Computed values

crystal	space group	case	functional	result	measured
ordered Mg0.25Zn0.75Se	#121	neutral V_Se defect	r2SCANh	change in net spin moment caused by a single vacancy 0.00 μB	-
Cu3Ni2Li	#166	-	r2SCAN meta-GGA	elongation ratio of the Wulff shape 1; flatness of the equilibrium crystal habit 1.14; relative area of the most exposed facet family in the Wulff construction 27 %; surface energy weighted by Wulff facet area fractions 1.596 J m⁻²; formation energy of a 5 nm nanoparticle 0.155 eV atom⁻¹; sphericity (Wulff construction) 0.94	-
SnCu63	#225	-	r2SCAN meta-GGA	modulus of rigidity (G) 53 GPa; Young's modulus (Y) 144 GPa	-
ordered Mg0.5Zn0.5Te	#115	-	r2SCAN+rVV10	modulus of rigidity (G) 17 GPa; Young's modulus (Y) 46 GPa	-
ZnBa3ON2	#123	-	r2SCAN meta-GGA	E_form -1.22 eV atom⁻¹	-
beta-NaFeO2-type lithium gallium sulfide	-	-	r2SCAN+rVV10	m_e* 0.47 m₀	-
Na3La2B3O9	#38	-	r2SCAN meta-GGA	E_form -2.87 eV atom⁻¹	-
Mo3CsTe3(12-30)	#176	-	r2SCAN+rVV10	surface energy per unit area 0.32 J m⁻²	-
MoInS2	#187	-	r2SCAN meta-GGA	calculated bandgap energy 0.00 eV	-
MoRu5Ca24O36	#147	-	HSE06 hybrid DFT	calculated bandgap energy 0.37 eV	-
Ni15O16(10-14)	#166	slab: large	learned potential, on a structure that it relaxed and DFT didn't	COOH adsorption energy from a machine learning potential (structure relaxed with that potential, not DFT) -2.44 eV; HCOO adsorption energy from a machine learning potential (structure relaxed with that potential, not DFT) -0.56 eV; E_ads(COOH) − E_ads(HCOO) (MLIP energies, MLIP-relaxed geometry, no DFT relaxation) -1.887 eV	-
ZnIr2Dy2(0 0 1)	#71	-	r2SCAN meta-GGA	surface energy per unit area 1.37 J m⁻²	-
orthorhombic MgSiN2	Pna21	face: (3 2 0)	a search for surface states (r2SCAN)	calculated electronic gap of the surface 0.85 eV	-
Al5Se8(1 0 0)	#216	-	RPBE	E_ad of H using RPBE -0.311 eV	-
AlHf2N MAX phase	-	Be_i defect	r2SCAN meta-GGA	single-atom beryllium binding energy in the host 0.06 eV; volume change on inserting one Be atom 2.6 Å^3; difference in total cell magnetic moment (with minus without one interstitial Be atom) 0.00 μB	-
Tm3Pd4Ge4	Immm	(121) surface	RPBE	E_ad of H using RPBE -0.23 eV	-
Al2CoFe4(11-20)	#166	-	BEEF-vdW, on RPBE's structures	adsorption energy ΔE_H calculated with the BEEF-vdW functional -0.53 eV; adsorption energy ΔE_N calculated with the BEEF-vdW functional -0.64 eV; hydrogen adsorption energy minus nitrogen adsorption energy with the BEEF-vdW functional 0.11 eV	-
V7RuCa12O32	#1	-	r2SCAN meta-GGA	calculated bandgap energy 0.83 eV	-
Zr2Ru5Si3	R-3m	-	DFT (PBEsol)	net spin moment 0.00 Bohr magnetons per atom	-
Al15InAg16Se8S24(1 -1 0)	#1	-	r2SCAN meta-GGA	surface energy per unit area 0.56 J m⁻²	-
Cu7Ni5(01-14)	#164	-	r2SCAN meta-GGA	electron work function 4.86 eV	-
CdBeSe2	Pna21	neutral Cd vacancy	r2SCAN+rVV10	change in net spin moment caused by a single vacancy 0.00 μB	-
NaGeTaO5	C2/c	-	the study of doping limits (r2SCAN, against HSE06's band edges)	n-type doping limit below the CBM 0.88 eV	-
PtPd6Ta	#139	-	r2SCAN meta-GGA	K_0 206 GPa	-
GeVO2	C2/m	-	r2SCAN+U	K_0 132 GPa	-
In2CuAsS2	#119	-	HSE06 hybrid DFT	calculated bandgap energy 0.70 eV	-
ordered Hg0.2Cd0.8Te	#160	-	r2SCAN+rVV10	calculated bandgap energy 0.62 eV	Hg0.2Cd0.8Te (alloy, F-43m): band gap 1.05 eV (300 K, optical transmission)
Al3Zr10Sb3	#189	-	DFT (PBEsol)	modulus of rigidity (G) 61 GPa; Young's modulus (Y) 156 GPa	-
GdScO3 (gadolinium scandium oxide)	#185	(11-20) facet	r2SCAN meta-GGA	surface energy per unit area 1.06 J m⁻²	-
InGeTe3(10-13)	#162	-	r2SCAN+rVV10	surface energy per unit area 0.24 J m⁻²	-
4H-SiC	P63mc	B on Si's site	the study of a defect (r2SCAN, against HSE06's band edges)	dopant formation energy at mid-gap 1.36 eV	-
SnIn2ZnSb4	#121	O_i defect	the study of a defect (r2SCAN, against HSE06's band edges)	defect formation energy E_f (E_F at midgap, most favorable chemical potentials) 1.67 eV; midgap interstitial formation energy E_form relative to the elemental phase -1.20 eV	-